Computed values

* Ba2ZrTiO6 in P4mm, started as Cm: PET-MAD-S 1.6 (machine-learned potential) volume 13.9 Å³/atom
* monoclinic Fe₂LiNaO₄ in P2/m: GGA-PBE density 4.463 g/cm³, mean distance to the nearest neighbour 2.038 Å, lattice constant a 5.090 Å, lattice constant b 2.957 Å, lattice constant c 5.359 Å, β of the conventional cell 108.5 °
* rhombohedral MoSTe in R3m: HSE06@PBE calculated smallest direct gap 1.883 eV
* tetragonal ZrHf₄N₅ in I4/mmm: PET-MAD-S 1.6 (machine-learned potential) bulk modulus 225 GPa
* Hf2ZrTiO8 in I-4: GGA-PBEsol mean electron mass 2.90 m_e
* AgNiO2 in R-3m, at 5 GPa: GGA-PBE volume 10.6 Å³/atom; vs measured: AgNiO2 (R-3m) at ambient pressure: volume 11.45 Å³/atom (diffraction)
* InSe (indium monoselenide), two-dimensional crystal: HSE06@PBE electron affinity 4.04 eV
* matlockite-type BaFI in P4/nmm, [110] axis strained uniaxially by -0.75%: PBE+D3(BJ) volume 28.8 Å³/atom; vs measured: unstrained BaFI (P4/nmm): volume 28.74 Å³/atom (diffraction)